crystal  symmetry  case  expt.  theory  remark  result
molybdenum diselenide  -  neutral antisite Se on the Mo sublattice in a sheet, 36-atom cell, Se-rich  -  DFT (PBEsol)  -  formation energy 3.06 eV
monoclinic In₆Al₂Sb₅As₃  C2  -  -  AM05  -  calculated band gap 0.00 eV
tetragonal Co₂HfSi₂  I4/mmm  (100) slab, 7.5 Å film  -  optB86b-vdW  -  density of states within about 0.2 eV of the Fermi level 1.013 states/eV per atom
spinel magnesium gallate  -  -  -  PW91  -  volume 10.9 Å³ per atom
hexagonal NiCu  P6̄m2  -  -  optB86b-vdW  -  density of states within about 0.2 eV of the Fermi level 0.844 states/eV per atom; mean Fermi velocity 3.409 10⁵ m/s; largest spin moment on one atom 0.000 μB
orthorhombic In₅Sb₄Bi  Imm2  (100) slab, 7.0 Å film  -  AM05  -  electron affinity 4.15 eV
orthorhombic iron tetraboride  Pnnm  (010) slab, 7.9 Å film  -  DFT (PBE)  doubtful  density of states within about 0.2 eV of the Fermi level 0.365 states/eV per atom
Ge3SiO8  Pmmm  -  -  rigid-ion Morse (force field)  -  volume 9.1 Å³ per atom
Fe₃Co₂  -  thin (0001)-oriented layer, about 8 Å thick ({111} on the underlying cubic axes)  -  DFT (r2SCAN)  -  density of states within about 0.2 eV of the Fermi level 0.631 states/eV per atom; spin polarisation near the Fermi level -54.64 %; largest spin moment on one atom 2.893 μB
rhombohedral ZrNbC₂  R3̄m  (112̄0) slab, 8.1 Å film  -  DFT (PBE)  -  surface energy 3.07 J/m²
alpha-tin selenide  Pnma  atomically thin sheet, 3 layers  SnSe (orthorhombic (GeS-type, Pnma)): ionisation energy = 4.92 eV ((100) face, XPS secondary cut-off)  hybrid DFT (HSE06)  -  ionization potential 4.66 eV
trigonal Cd₆SSe₄Te  P3m1  -  -  revPBE+D3(BJ)  -  calculated gap between filled and empty levels 0.052 eV
Al₃BN₄  -  atomically thin sheet  -  rVV10  -  electron affinity 2.63 eV
trigonal HfTiS₂Se₂  P3m1  P at the S position (next to 3 Hf), 1 in 8  -  rVV10  -  substitution energy 2.31 eV
tetragonal Ti₃NbN₄  P4/mmm  (110) slab, 8.6 Å film  -  DFT (PBEsol)  doubtful: it includes the strain energy of another functional's geometry  surface energy 1.57 J/m²
triclinic InGa₂Al₃As₆  P1  C at the As position (site 4 of 6), 1 in 12  -  DFT (PBE)  -  substitution energy 2.84 eV
cristobalite-like boron phosphate  -  As at the P position, 1 in 5  -  SevenNet-l3i5 (machine-learned potential)  -  substitution energy 3.90 eV
orthorhombic TaW  Cmmm  (100) slab, 11.3 Å film  -  DFT (PBE)  -  surface energy 3.44 J/m²
rhombohedral AlCu  R3̄m  (101̄0) slab, 5.6 Å film  -  DFT (PBE)  -  density of states within about 0.2 eV of the Fermi level 0.343 states/eV per atom
tetragonal MgLuIn₃Ga₃  P4̄m2  neutral antisite Mg on the Ga sublattice (next to 2 Ga, 6 In, 2 Lu and 2 Mg), 32-atom cell, from the pure elements  -  PBE+D4  doubtful: it includes the strain energy of another functional's geometry  formation energy 0.04 eV
monoclinic ordered AlP₀.₇₅As₀.₂₅  Cm  (010) slab, 7.9 Å film  -  PW91  -  electron affinity 4.17 eV
tetragonal Sr₃CaHg₂Sn₂  P4̄m2  -  -  BLYP  -  volume 33.7 Å³ per atom
trigonal ordered Sc₀.₅Ga₀.₅N  P3m1  (112̄0) slab, 8.4 Å film  -  DFT (PBEsol)  -  ionization potential 4.41 eV
Sc3CoC4  Immm  (010) surface, 6.4 Å film  bulk Sc3CoC4 (Immm): band gap = 0 eV (a metal, no gap)  DFT (PBE)  -  calculated band gap 0.00 eV